Computed values

Compound	Symmetry	System	Theory	Remark	Result	experimental value
cubic Mn$_{3}$Si	Fm$\bar{3}$m	-	LDA	-	calculated E$_{gap}$ 0.0 eV	band gap = 0 eV (a metal, no gap)
monoclinic BeZnTeS	Pm	-	r²SCAN	-	average distance between Te and its 4 nearest neighbours 2.500 angstrom; average distance between S and its 4 nearest neighbours 2.292 angstrom	-
CuF3	R-3c	+2.4% biaxial strain in the (10-10) plane	vdW-DF2	-	strain energy per atom 3.038 meV per atom; avg. in-plane stress (+ = tension) 2.138 GPa	-
Co4Pt	Immm	on the lattice of Co4Ni	HSEsol	doubtful: the cell isn't fully relaxed	density of states within about 0.2 eV of the Fermi energy 0.433 states/eV per atom; spin polarization near the Fermi level -47.02 %; largest atomic spin magnetic moment 2.147 μB	-
hexagonal SrZnSn	P6$_{3}$/mmc	-	PET-OMAD-S (machine-learned potential)	-	single-crystal elastic constant C44 29.11 GPa; ν$_{H}$ 0.199; longitudinal sound velocity v$_{l}$ (polycrystalline) 3.836 km/s; transverse sound velocity v$_{t}$ of the polycrystalline aggregate 2.352 km/s; Debye temperature from elastic constants 257.4 K	-
trigonal Ta$_{5}$ZrCN$_{2}$	P3m1	-	r²SCAN	-	electrical resistivity at 300 K 21 μΩ cm	-
rhombohedral InGa$_{4}$PAs$_{4}$	R3m	-	HSE06	without LO-TO splitting	highest-frequency Γ mode without LO–TO splitting 366 cm-1	-
trigonal SrMg$_{2}$N$_{2}$	P$\bar{3}$m1	-	HSE06	-	calculated E$_{gap}$ 2.9 eV	-
cubic CoGaGe	F$\bar{4}$3m	-	PBEsol	without LO-TO splitting	highest-frequency Γ mode without LO–TO splitting 227 cm-1	-
monoclinic Ta$_{2}$MoCB$_{2}$	Pm	-	r²SCAN	-	ρ 11.72 g cm⁻³; average nearest-neighbor distance ⟨d$_{NN}$⟩ 1.929 angstrom; lattice constant a 4.732 angstrom; b 3.196 angstrom; unit-cell edge length c 4.797 angstrom; β (conventional cell) 106.4 °	-
tetragonal YTi$_{2}$N$_{3}$	I4/mmm	pressurized to 4.5 GPa	r²SCAN	-	calculated E$_{gap}$ 0.0 eV	-
orthorhombic ordered Ti$_{0.25}$Zr$_{0.75}$	Pmm2	-	SOGGA	-	density of states within about 0.2 eV of the Fermi energy 1.136 states/eV per atom	-
monoclinic ordered Sn$_{0.125}$Si$_{0.375}$Ge$_{0.5}$	Pm	-	LDA	doubtful: it includes the strain energy of another functional's geometry	E$_{form}$ 0.1 eV per atom	-
orthorhombic CdMnS$_{2}$	Pmm2	-	MACE-MPA-0 (machine-learned potential)	not the ground state	lowest optical-branch frequency at the BZ center (negative for an imaginary mode) 33.73 cm-1	-
LiMgN3O6	R3m	-	TASK	-	electron effective mass m* 2.89 mₑ	-
CdZn4S3Te2	R3m	at 4 GPa	HSE06	-	calculated minimum direct band gap 1.355 eV	-